{"compound": "Zn3STe2", "space_group": "P3m1, #156", "method": "r2SCAN", "formation energy [eV per atom]": -0.6}
{"compound": "TiVTa2C4", "space_group": "P2/m, #10", "method": "PET-MAD-S 1.6 (machine-learned potential)", "remark": "without LO-TO splitting", "highest zone-center phonon [cm⁻¹]": 697}
{"compound": "PtNO2F6", "space_group": "Cmmm, #65", "method": "rVV10", "volume [Å³ per atom]": 13}
{"compound": "BeSe", "space_group": "P4/nmm, #129", "system": "-0.5% uniaxial strain along [100]", "method": "r2SCAN+D3(BJ)", "remark": "without LO-TO splitting", "highest zone-center phonon [cm⁻¹]": 622, "lab value": "BeSe (F-43m): highest zone-centre phonon 501 cm⁻¹ (film, Raman scattering)"}
{"compound": "CoAuBi3", "space_group": "P2_1/m, #11", "system": "+2% biaxial strain in the (001) plane, other dimensions held", "method": "rev-vdW-DF2", "density of states within about 0.2 eV of the Fermi level [states/eV per atom]": 0.638}
{"compound": "K2H2S", "space_group": "C2/c, #15", "method": "PBEsol", "shear modulus (Hill average) [GPa]": 8.95, "Young's modulus (Hill average) [GPa]": 23.53, "Poisson's ratio (Hill average)": 0.315, "longitudinal speed of sound in a polycrystal [km/s]": 4.173, "transverse speed of sound in a polycrystal [km/s]": 2.170}
{"compound": "Y3As2", "space_group": "R-3m, #166", "method": "r2SCAN", "density [g/cm³]": 4.939, "mean distance to the nearest neighbour [Å]": 2.844, "lattice constant a [Å]": 4.060, "lattice constant c [Å]": 29.43, "mean distance from the Y site to its first shell of neighbours [Å]": 2.865}
{"compound": "Al2InGa2As5", "space_group": "Cm, #8", "system": "+2.4% biaxial strain in the (010) plane, other dimensions held", "method": "r2SCAN", "remark": "without LO-TO splitting", "highest zone-center phonon [cm⁻¹]": 341}